Task: estimate the vdW-DF3-opt2 result for rhombohedral germanium(II) telluride.
Answer: G (polycrystalline average) 27.9 GPa, polycrystalline elastic modulus E 66.8 GPa, polycrystalline Poisson's ratio ν 0.199, second-order elastic constant C11 94.2 GPa, second-order elastic constant C12 17.5 GPa and second-order elastic constant C13 21.5 GPa
Measurements on it find a shear modulus of 23.4 GPa (ultrasonic pulse-echo time of flight), a Young's modulus of 50.9 GPa (resonant ultrasound spectroscopy at room temperature) and a Poisson's ratio of 0.27 (resonant ultrasound spectroscopy at room temperature).